Simulation summary

When tetragonal Ca4PbTe5 in I4/mmm, #139 is calculated with optB88-vdW (remark: doubtful: it includes the strain energy of another functional's geometry), the heat of formation is -1.49 eV per atom. When tetragonal ErTeF in P4/nmm, #129 is calculated with SOGGA (remark: doubtful: it includes the strain energy of another functional's geometry), the heat of formation is -2.46 eV per atom. When In2AlNAs2 in P3m1 is calculated with PBEsol, the heat of formation is -0.05 eV per atom. We ran SevenNet-0 (machine-learned potential) on rhombohedral cesium hexafluoroiodate(V) in R-3, #148 and found that its heat of formation is -1.93 eV per atom. When orthorhombic PrNiB2 in Amm2, #38 is calculated with PBEsol (remark: not the ground state), the heat of formation is -0.24 eV per atom. We ran PET-OMat-S (machine-learned potential) on hexagonal Ti4GaC2P in P-6m2, #187 and found that its heat of formation is -0.91 eV per atom. We ran r2SCAN on triclinic Lu5TlWO12 in P1, #1 and found that its heat of formation is -3.19 eV per atom. We ran rVV10 on rhombohedral zinc indate in R3m, #160 and found that its heat of formation is -1.60 eV per atom. When tetragonal Ti3Ag in P4/mmm, #123 is calculated with r2SCAN, the heat of formation is -0.01 eV per atom. We ran HSE06 on cubic YMnCo4 in F-43m, #216 and found that its heat of formation is -0.19 eV per atom. When tetragonal TaPtRhZn in I-4m2, #119 is calculated with r2SCAN+rVV10, the heat of formation is -0.67 eV per atom. We ran HSE06 on hexagonal SrPt2Cu3 in P6/mmm, #191 and found that its heat of formation is -0.40 eV per atom. We ran PBEsol on HgZn3SeTe3 in R3m and found that its heat of formation is -0.36 eV per atom. We ran PET-OMat-S (machine-learned potential) on monoclinic Cd4STe3 in Cm, #8 and found that its heat of formation is -0.49 eV per atom. When orthorhombic Ga4NP2Sb in Pmm2, #25 is calculated with LDA, the heat of formation is -0.20 eV per atom. We ran N12 on monoclinic indium niobate in P2/c, #13 (remark: doubtful: it includes the strain energy of another functional's geometry) and found that its heat of formation is -2.24 eV per atom. When trigonal SnTaS3Se in P3m1, #156 is calculated with rVV10, the heat of formation is -0.69 eV per atom. When triclinic HfScAu8Zn2 in P-1, #2 is calculated with PET-OMat-S (machine-learned potential), the heat of formation is -0.45 eV per atom. When Na2CdZn3AlGaSe8 in P1 is calculated with AM05 (remark: doubtful: it includes the strain energy of another functional's geometry), the heat of formation is -0.75 eV per atom. When C40 niobium disilicide in P6222, #180 is calculated with rMS-RPBEl, the heat of formation is -0.54 eV per atom. As measured, it has a formation enthalpy of -161.1 kJ/mol, or -0.5566 eV/atom (powder, 298 K, direct synthesis calorimetry). When tetragonal LaAgAlSi2 in I4mm, #107 is calculated with BLYP, the heat of formation is -0.27 eV per atom. When Zr2SiP3 in P-4m2 is calculated with r2SCAN, the heat of formation is -1.00 eV per atom. When rhombohedral TiTaC in R3m, #160 is calculated with LDA, the heat of formation is -0.62 eV per atom. We ran PBEsol on MgZrIrCo in F-43m and found that its heat of formation is -0.48 eV per atom. When orthorhombic Hf2CoP in Amm2, #38 is calculated with SCAN+rVV10 (remark: doubtful: it includes the strain energy of another functional's geometry), the heat of formation is -0.93 eV per atom. We ran SevenNet-0 (machine-learned potential) on tetragonal NaMgBN2 in I-4m2, #119 and found that its heat of formation is -0.74 eV per atom. We ran r2SCAN on tetragonal SnCdSe2 in P-4m2, #115 and found that its heat of formation is -0.42 eV per atom. When rhombohedral Sr3Bi2Se6 in R-3m, #166 is calculated with rVV10, the heat of formation is -1.31 eV per atom. We ran LDA on tetragonal In2Al2AsSb3 in P-4m2, #115 and found that its heat of formation is -0.15 eV per atom. We ran MACE-MPA-0 (machine-learned potential) on hexagonal Mn6ZnGaSn4 in P6/mmm, #191 and found that its heat of formation is 0.01 eV per atom. When trigonal Sn2Ge9C in P3m1, #156 is calculated with N12, the heat of formation is 0.31 eV per atom. When trigonal ZrMoC in P31m, #157 is calculated with PET-OMat-S (machine-learned potential), the heat of formation is -0.41 eV per atom.